First-principles data

Ag2GeS3 (Cmc21) was studied in r2SCANh, where its theoretical Eg equals 1.64 eV. Measurements on it find a band gap of 1.98 eV (optical absorption edge).

Within DFT-r2SCAN, monoclinic Cs2PbSn (C2/c, monoclinic) is found to have a theoretical Eg of 1.17 eV.

Within DFT-HSE06, rhombohedral RbLaO2 (R-3m, rhombohedral) is found to have a theoretical Eg of 4.83 eV.

Within DFT-PBE, hexagonal CaPdPb (P-62m, hexagonal) is found to have a theoretical Eg of 0.00 eV.